{"formula": "rhombohedral CdCs₄As₂", "sg": "R3̄m", "xc": "PET-OMAD-S+D3(BJ) (machine-learned potential)", "remark": "without LO-TO splitting", "highest Γ-point phonon frequency [cm^-1]": 267}
{"formula": "cubic Cu₂YAl", "sg": "Fm3̄m", "xc": "PBEsol", "remark": "without LO-TO splitting", "highest Γ-point phonon frequency [cm^-1]": 242}
{"formula": "monoclinic TaInO₄", "xc": "PBEsol", "remark": "without LO-TO splitting", "highest Γ-point phonon frequency [cm^-1]": 804, "observed": "highest zone-centre phonon = 829 cm⁻¹ (powder, Raman scattering)"}
{"formula": "hexagonal GaNi₂Na", "sg": "P6₃/mmc", "xc": "SevenNet-l3i5 (machine-learned potential)", "remark": "without LO-TO splitting", "highest Γ-point phonon frequency [cm^-1]": 272}